[PET-OMat-S+D3(BJ) (machine-learned potential)] GaBP2 (space group R3m), -4.5% (0001) biaxial strain, out-of-plane dimension fixed: ΔE vs. the undeformed cell = 50.87 meV atom⁻¹, avg. in-plane stress (+ = tension) = -12.73 GPa
[DFT-r2SCAN] TiAl (space group P-6m2): lowest q = 0 optical phonon frequency ν_opt (minus sign if imaginary) = 187.8 cm⁻¹
[MACE-MPA-0 (machine-learned potential)] yttrium orthotantalate (YTaO4) (space group Cmmm), at a pressure of 7.5 GPa: volume = 13 Å3/atom [expt.: YTaO4 (P2/c) at ambient pressure: volume = 12.21 Å³/atom (diffraction)]
[EAM (force field)] FePt2Ni (space group P4/mmm), -2% uniaxial strain along [001]: volume = 13 Å3/atom
[rigid-ion Morse (force field)] Sr2ZrSnO6 (space group I4/m) (remark: doubtful): energy relative to the Pmm2 phase = -12.60 meV atom⁻¹
[DFT-PBEsol] PbCNi3 (space group Pm-3m), in the MgCNi3 lattice: density of states N(E) averaged over approximately EF ± 0.2 eV = 0.532 states/eV per atom, largest local spin magnetic moment μ_spin = 0.000 μ_B
[DFT-PBEsol] Ge3S2Se (space group P-3m1): G_Hill = 51.88 GPa, aggregate Young's modulus Y (VRH) = 124.8 GPa, C11 = 135.4 GPa, C12 = 28.41 GPa, C13 = 46.94 GPa, C33 = 115.4 GPa
[HSE06@PBE] Sr2Ca2Sb2O (space group Imm2): computed minimum vertical band gap = 1.762 eV
[PBEsol0] h-scandium(III) nitride, uniaxial strain ε = -2% along [0001] (remark: doubtful: it includes the strain energy of another functional's geometry): ΔE vs. the undeformed cell = 4.760 meV atom⁻¹
[PBE+U] Rb3MnF6 (space group I4/mmm): volume = 19 Å3/atom
[HSE06@PBE] ordered Ge0.5Si2.5N4 (space group Pm), uniaxial strain ε = +1% along [100]: computed minimum vertical band gap = 5.594 eV
[WC] MnFe2Pd3 (space group P4/mmm): magnetization M = 1.8 μB/atom
[GFN1-xTB (tight binding)] InGa3O6 (space group R3), +2% biaxial strain in the (0001) plane: ΔE vs. the undeformed cell = 7.061 meV atom⁻¹, avg. in-plane stress (+ = tension) = 4.953 GPa
[DFT (LDA)] copper(II) metasilicate (CuSiO3) (space group Pmn21), at a pressure of 1 GPa: density of states N(E) averaged over approximately EF ± 0.2 eV = 0.333 states/eV per atom
[DFT-r2SCAN] CdHg2Zn2Te5 (space group Imm2), [100] axis strained by +2.25%, remaining dimensions unchanged: lowest q = 0 optical phonon frequency ν_opt (minus sign if imaginary) = 16.63 cm⁻¹
[DFT-PBE] Pt2Si3 (space group P63/mmc), -0.75% (0001) biaxial strain: unit-cell edge length a = 3.912 Å, c = 12.15 Å, density = 9.783 g/cm^3, avg. NN distance rNN = 2.468 Å, shortest bond length from Pt to its first coordination sphere = 2.425 Å, maximum distance from Pt to its first-shell neighbors = 2.740 Å [expt.: Pt2Si3 (P63/mmc): a = 3.841, c = 11.924 Å (film, X-ray diffraction)]
[DFT-r2SCAN] Pb3Zn2SeTe4 (space group C2/m), uniaxial strain ε = -0.8% along [100]: volume = 32 Å3/atom
[DFT-PBE] Tl3AsO3 (space group R3m): ΔEf = -0.8 eV per atom
[DFT-PBE] cuprite dicopper oxide, applied [001]–[110] shear of +2.25%: computed minimum vertical band gap = 0.450 eV [expt.: unstrained Cu2O (cuprite, Pn-3m): band gap = 2.1 eV]
[revTPSS] InBiFe2O6 (space group R3): magnetization M = 0.0 μB/atom
[DFT-PBEsol] Sc3SnGe (space group Pm-3m): density of states N(E) averaged over approximately EF ± 0.2 eV = 0.571 states/eV per atom, G_Hill = 40.14 GPa, aggregate Young's modulus Y (VRH) = 100.4 GPa, C11 = 189.2 GPa, C12 = 6.19 GPa, C44 = 21.39 GPa
[PET-MAD-S 1.6 (machine-learned potential)] ZnHfP2 (space group R3m): lowest q = 0 optical phonon frequency ν_opt (minus sign if imaginary) = 49.75 cm⁻¹
[MACE-MPA-0 (machine-learned potential)] NbTi3O8 (space group Cm): G_Hill = 48.98 GPa, aggregate Young's modulus Y (VRH) = 132.5 GPa, Poisson's ratio from the Hill-averaged bulk and shear moduli = 0.353, longitudinal sound velocity vl (polycrystalline) = 7.398 km s⁻¹, isotropic aggregate VS = 3.530 km s⁻¹, Debye temperature ΘD from the average sound velocity = 504.9 K
[DFT-PBEsol] Ta2NbGe3Si3 (space group C2), +0.5% uniaxial strain along [100]: unit-cell edge length a = 4.874 Å, cell parameter along the b axis = 8.405 Å, c = 6.645 Å, density = 9.234 g/cm^3, avg. NN distance rNN = 2.598 Å, shortest bond length from Ge to its first coordination sphere = 2.604 Å